Simulation summary

Within DFT (LDA), tetragonal InPu₂Si (P4/mmm, no. 123) (remark: not the ground state) is found to have a formation energy per atom of -0.3 eV/atom.

rhombohedral BiCsSe₂ (R3m, no. 160) was studied in DFT-PBEsol, where its formation energy per atom equals -0.8 eV/atom.

Within vdW-DF-cx, trigonal Pd₂HfBaSb₂ (P-3m1, no. 164) (remark: doubtful: it includes the strain energy of another functional's geometry) is found to have a formation energy per atom of -0.8 eV/atom.

Within DFT (r2SCAN), monoclinic AuCa₂Ge₂ (C2/m, no. 12) is found to have a formation energy per atom of -0.8 eV/atom.

orthorhombic Pb₂GaLa₆ (Amm2, no. 38) was studied in SevenNet-l3i5 (machine-learned potential) (remark: doubtful: it relaxed to a cell whose proportions differ from the given one's by over 8%), where its formation energy per atom equals -0.5 eV/atom.

cubic InIrMn₂ (F-43m, no. 216) was studied in RPA@PBEsol (remark: doubtful: it includes the strain energy of another functional's geometry), where its formation energy per atom equals -0.1 eV/atom.

triclinic C₄₂H₂₄N₁₆Te₂ (P-1, no. 2) was studied in r2SCAN+D3(BJ), where its formation energy per atom equals 0.2 eV/atom.

trigonal Al₂AuPd (P-3m1, no. 164) was studied in hybrid DFT (HSE06) (remark: doubtful: it includes the strain energy of another functional's geometry), where its formation energy per atom equals -0.6 eV/atom.

Within r2SCAN+D3(BJ), C8H6N2O2Se4 (P-1) is found to have a formation energy per atom of -0.1 eV/atom.

Within PET-MAD-S 1.6 (machine-learned potential), tetragonal AuIn₃Sb₄ (P4/mmm, no. 123) is found to have a formation energy per atom of 0.0 eV/atom.

orthorhombic GaAu₃ (Immm, no. 71) was studied in optB88-vdW (remark: doubtful: it includes the strain energy of another functional's geometry), where its formation energy per atom equals 0.0 eV/atom.

Within DFT-PBEsol, cubic Pd₄AuY (F-43m, no. 216) is found to have a formation energy per atom of -0.6 eV/atom.

Within WC, Mn2Co3Sn (P-3m1) (remark: doubtful: it includes the strain energy of another functional's geometry) is found to have a formation energy per atom of 0.0 eV/atom.

Within hybrid DFT (HSE06), TaAu3 (Pmmn) is found to have a formation energy per atom of 0.0 eV/atom.

orthorhombic CuNiPTe₂ (Cmc2₁, no. 36) was studied in DFT (r2SCAN), where its formation energy per atom equals -0.1 eV/atom.

Within PET-MAD-S 1.6 (machine-learned potential), orthorhombic Hg₂MgTe₃ (Imm2, no. 44) is found to have a formation energy per atom of -0.5 eV/atom.

C8H7BrO2 (P-1) was studied in r2SCAN+D3(BJ)-ATM, where its formation energy per atom equals -0.3 eV/atom.

hexagonal SnNi₂Zr (P6₃/mmc, no. 194) was studied in SCAN (remark: doubtful: it includes the strain energy of another functional's geometry), where its formation energy per atom equals -0.6 eV/atom.

rhombohedral ZrNa₂SeO₆ (R-3, no. 148) was studied in RPA@r2SCAN (remark: doubtful: it includes the strain energy of another functional's geometry), where its formation energy per atom equals -2.0 eV/atom.

trigonal Zn₃Hg₂Cd₃S₈ (P3m1, no. 156) was studied in DFT-PBEsol, where its formation energy per atom equals -0.5 eV/atom.

trigonal CCrMo (P3m1, no. 156) was studied in PET-OMat-S (machine-learned potential), where its formation energy per atom equals -0.1 eV/atom.

orthorhombic Zr₅Sb (Cmmm, no. 65) was studied in mBEEF (remark: doubtful: it includes the strain energy of another functional's geometry), where its formation energy per atom equals -0.3 eV/atom.

hexagonal Ga₂Pu (P6/mmm, no. 191) was studied in rMS-RPBEl, where its formation energy per atom equals -0.5 eV/atom. In the lab, Ga2Pu (P6/mmm) shows a formation enthalpy of -189.9 kJ/mol (solution calorimetry).

La3LuPt4Sn2 (Amm2) was studied in SOGGA (remark: doubtful: it includes the strain energy of another functional's geometry), where its formation energy per atom equals -1.0 eV/atom.